Calculated properties

Task: estimate the SOGGA result for a (001) film of Nb1 Ni3 (about 14 Å thick, with tantalum in place of the outermost niobium).
Answer: work function 4.4 eV

Q: What does r²SCAN+rVV10 give for a neutral palladium vacancy (V_Pd) (site 2 of 2) in Pd3 Pt1 Se8 (C2/m, #12) (supercell size: 36 atoms) (remark: doubtful: the cell, or its vacuum, may be too small for this result)?
A: The mean outward shift of the defect site's first shell of neighbours is 0.133 Å and the largest shift of a host atom is 0.379 Å.

Task: estimate the RS-DDH result for a neutral sulfur vacancy (V_S) (site 2 of 3) in Ga1 In1 S3 (P6_1, #169) (supercell size: 30 atoms).
Answer: theoretical widest gap near the Fermi level 2.937 eV and theoretical gap between filled and empty levels 2.937 eV
As measured, undoped Ga1 In1 S3 (P61) has a band gap of 2.73 eV (imaging spectroscopic ellipsometry).

Q: What does rVV10 give for ordered InSe0.75S0.25 (P2/m, #10) (remark: doubtful: the gap is so narrow that the bands may be crossed or inverted)?
A: The theoretical band gap is 0.1 eV.

Q: What does DFT-LDA give for Pd6 Sb2 Si1 (P-62m, #189)?
A: The density of states within about 0.2 eV of the Fermi level is 0.393 states/eV per atom.

Task: estimate the r²SCAN result for the (001) surface of LaSe2 (P21/c) (12.6 Å film).
Answer: surface energy 0.7 J/m²

Q: What does TASK give for a neutral Ca vacancy in Ca2LuSbO6 (R-3) (40-atom cell)?
A: The net spin moment of the cell is 2 μB and the largest spin moment on one atom is 0.239 μB.

Task: estimate the r²SCAN result for TlSe-type In0.5Ga0.5Te (I4/mcm, #140).
Answer: lattice constant a 8.536 Å and lattice constant c 6.785 Å

Task: estimate the r²SCAN+D3(BJ) result for a sheet of Cd1 H3 I3 S1 (P1, #1) (1-layer) (remark: doubtful).
Answer: electron affinity 2.7 eV

Q: What does r²SCAN give for the (100) surface of NbVN2 (Imm2) (4.3 Å film) (remark: doubtful: it includes the strain energy of another functional's geometry)?
A: The surface energy is 3.2 J/m².

Task: estimate the rMS-RPBEl result for the (110) surface of In2AlAs3 (C2221) (11.3 Å film) (remark: doubtful: it includes the strain energy of another functional's geometry).
Answer: surface energy 0.7 J/m²

Q: What does HSE give for the (311) surface of L12 Pt3Sn (Pm-3m) (4.8 Å film)?
A: The work function is 5.0 eV.

Q: What does DFT-LDA give for a neutral cadmium vacancy (V_Cd) (site 2 of 4) in Cd2 S1 Se2 Zn1 (P3m1, #156) (36-atom supercell, referenced to the pure elements) (remark: doubtful: it includes the strain energy of another functional's geometry)?
A: The formation energy is 3.9 eV.

Task: estimate the BEEF-vdW result for a neutral bismuth interstitial (Bi_i) in Bi1 Sc1 Zr1 (I4/mmm, #139) (30-atom supercell, referenced to the pure elements) (remark: doubtful: it includes the strain energy of another functional's geometry).
Answer: formation energy 3.2 eV

Q: What does r²SCAN give for a Gd1 O4 V1(0 0 1) slab (I4_1/a, #88) (5.6 Å thin film)?
A: The magnetic moment is 1.2 μB per atom.

Task: estimate the HSE result for an Al3 Pd4 Zr1(10-10) slab (R-3m, #166) (3.8 Å thin film).
Answer: work function 3.8 eV

Q: What does HSE give for a C2 Hf2 N1 Zr1(11-20) slab (P-3m1, #164) (8.1 Å thin film)?
A: The density of states within about 0.2 eV of the Fermi level is 0.162 states/eV per atom.

Task: estimate the SevenNet-l3i5 (machine-learned potential) result for an Al1 As2 Hf6(10-10) slab (P-62m, #189) (6.3 Å thin film).
Answer: surface energy 1.2 J/m²

Q: What does GGA-PBEsol give for Ge2 In2 O8 Sr1 (P-3, #147)?
A: The elastic constant C44 is 13.78 GPa, the highest zone-centre vibration of the computed cell is 966.0 cm⁻¹, the Poisson's ratio (Hill average) is 0.395, the longitudinal speed of sound in a polycrystal is 4.798 km/s, the transverse speed of sound in a polycrystal is 2.002 km/s and the elastic Debye temperature is 262.6 K.

Q: What does HSE give for a neutral Sc vacancy (next to 3 As, 2 S and 1 Se) in Sc4As2SeS (P2/m) (32-atom cell, from the pure elements) (remark: doubtful: it includes the strain energy of another functional's geometry)?
A: The formation energy is 2.0 eV.

Task: estimate the N12 result for a sheet of HfTiSSe3 (Pm) (1 layer).
Answer: density of states within about 0.2 eV of the Fermi level 0.162 states/eV per atom

Task: estimate the r²SCAN result for an As2 Ta1(1 0 1) slab (I4/mmm, #139) (9.5 Å thin film).
Answer: work function 4.9 eV

Q: What does HISS give for a Ge1 Ni3 Se4(1 0 0) slab (I-42m, #121) (5.4 Å thin film)?
A: The theoretical band gap is 0.0 eV.

Task: estimate the GGA-PBEsol result for Ni2 Pd2 Sc1 Y11 (Pm, #6) (two widely spaced dopants).
Answer: interaction energy of the pair (negative for attraction) -0.079 eV

Task: estimate the PET-OMAD-S (machine-learned potential) result for Ge1 Mg4 Rh5 (P4/mmm, #123).
Answer: elastic constant C44 74.66 GPa, Poisson's ratio (Hill average) 0.289, longitudinal speed of sound in a polycrystal 5.286 km/s, transverse speed of sound in a polycrystal 2.879 km/s and elastic Debye temperature 393.2 K

Q: What does r²SCAN give for molybdenum substituting for tungsten (Mo_W) in Hf1 O8 Ti2 W1 (P-4m2, #115) (substituted fraction x = 1/4)?
A: The lattice constant a is 3.911 Å, the lattice constant c is 9.346 Å, the mean distance from the doped site to its 6 nearest neighbours is 2.052 Å and the change in volume per atom is 0.338 %.

Q: What does r²SCAN give for a neutral Sn vacancy (next to 1 C) in Sn3Si3CGe5 (Cm) (36-atom cell)?
A: The largest shift of a host atom is 0.622 Å.

Task: estimate the DD-r²SCANH result for K5RbAu2Br4 (C2).
Answer: theoretical band gap 5.2 eV

Q: What does GGA-PBEsol give for molybdenum substituting for phosphorus (Mo_P) in chalcopyrite-type CuPN2 (x_Mo = 25%)?
A: The net spin moment of the cell is 0.910 μB.

Task: estimate the GGA-PBEsol result for scandium substituting for gallium (Sc_Ga) in α-GaN (substituted fraction x = 1/18).
Answer: median energy of the optical transitions 7.161 eV

Task: estimate the r²SCAN+SOC result for neutral nitrogen at an interstitial site (N_i) in Ni7 Ta1 (P-6m2, #187) (in the tantalum-rich limit, using a cell of 24 atoms) (remark: doubtful: it includes the strain energy of another functional's geometry).
Answer: formation energy 0.3 eV

Task: estimate the r²SCAN result for neutral phosphorus on the arsenic site (P_As) (site 4 of 5) in As5 Ga5 In2 P2 (Imm2, #44) (supercell size: 28 atoms).
Answer: theoretical widest gap near the Fermi level 0.834 eV and theoretical gap between filled and empty levels 0.834 eV